First-principles data

Compound	Space group	System	Theory	Remark	Result	experimental value
ZrPtGe	P-62m	-	HSE	-	computed band gap 0.0 eV	-
LaAlCl6	Fm-3m, no. 225	-	HSE	-	enthalpy of formation -2.0 eV atom⁻¹	-
Au3AgZn4	R-3m, no. 166	pressure: 10 GPa	LDA	-	density of states within about 0.2 eV of the Fermi energy 0.231 states/eV per atom	-
TaPd2	Cmcm, no. 63	(001) plane strained biaxially by +1.6%	GGA-PBEsol	-	density of states within about 0.2 eV of the Fermi energy 0.792 states/eV per atom; strain energy Es 9.999 meV atom⁻¹; average in-plane normal stress (+ tensile, − compressive) 5.470 GPa	-
NbVCl6	I4/mmm	-	GGA-PBEsol	not the ground state	theoretical density 2.741 g/cm^3; mean distance to the closest neighbouring atom 2.370 angstrom; a-axis length 6.740 angstrom; lattice constant c 9.510 angstrom; mean distance d_avg of the 2 nearest atoms from the Cl site 2.381 angstrom	-
TiZnSi	Cmcm	-	GGA-PBEsol	-	B0 117 GPa	-
B2ClBr5	Pm, no. 6	pressure: 2 GPa	r2SCAN+D3(BJ)	-	lowest optical-branch frequency at the BZ center (negative for an imaginary mode) 45.53 1/cm	-
NaLiCdO2	P3m1, no. 156	(11-20) plane strained biaxially by +1.5%	AM05	-	computed lowest direct bandgap 0.900 eV	-
Al2SSe2	Imm2	-	r2SCAN+D4	-	CBM effective mass 0.37 mₑ	-
TlPF6	R-3m, no. 166	-	GGA-PBEsol	-	one-third of the trace of the high-frequency dielectric tensor 2.271; polarization-averaged long-wavelength refractive index 1.507; birefringence (ne − no) 0.039	-
Bi2Se3	R-3c, no. 167	in the unit cell of Bi2S3	r²SCAN	doubtful	one-third of the trace of the high-frequency dielectric tensor 15.94; polarization-averaged long-wavelength refractive index 3.992	unstrained Bi2Se3 (R-3m): electronic permittivity = 25.6 (in the basal plane, infrared reflectivity)
Ca2Si3GeO10	P-1, no. 2	-	GGA-PBEsol	-	computed lowest direct bandgap 4.350 eV	-
K5PS	P4/mmm, no. 123	-	PET-OMat-S (machine-learned potential)	-	enthalpy of formation -0.5 eV atom⁻¹	-
NaLi2MoF6	R-3, no. 148	under uniaxial strain of -1.5% in the [0001] direction	r²SCAN	-	cell volume per atom 12 Å³ per atom	-
RbKNaBi	F-43m, no. 216	-	GGA-PBEsol	-	cell volume per atom 36 Å³ per atom	-
CaCuTeF	P4/nmm, no. 129	(001) plane strained biaxially by -0.75%	GGA-PBEsol	-	lowest optical-branch frequency at the BZ center (negative for an imaginary mode) 48.52 1/cm	-
V3Rh5	Amm2, no. 38	-	r2SCAN+SOC	doubtful: the average over energy may be far from the value at the Fermi level itself, and can even change the other way	density of states within about 0.2 eV of the Fermi energy 0.947 states/eV per atom	-
IrPtGeSi	Pmc2_1, no. 26	-	GGA-PBEsol	-	lowest optical-branch frequency at the BZ center (negative for an imaginary mode) 70.99 1/cm; electron-phonon interaction constant lambda 0.281; electronic mean free path at T = 300 K 10.67 nm	-
Mg3HgO4	P-6m2, no. 187	-	BEEF-vdW	-	enthalpy of formation -2.0 eV atom⁻¹	-
Ti3Fe3Ir3InGa2	Imm2, no. 44	-	AM05	-	cell volume per atom 13 Å³ per atom	-
LiLuS2	I41/amd	-	r²SCAN	-	cell volume per atom 19 Å³ per atom	-
InAlS2	C2/c, no. 15	-	PET-OMat-S (machine-learned potential)	-	cell volume per atom 26 Å³ per atom	-
Mg2TiO4	C2/m, no. 12	-	HSE	-	mean distance d_avg of the 6 nearest atoms from the Ti site 1.985 angstrom	-
Cs2TiTeO6	Fm-3m	-	LDA	-	CBM effective mass 0.46 mₑ	-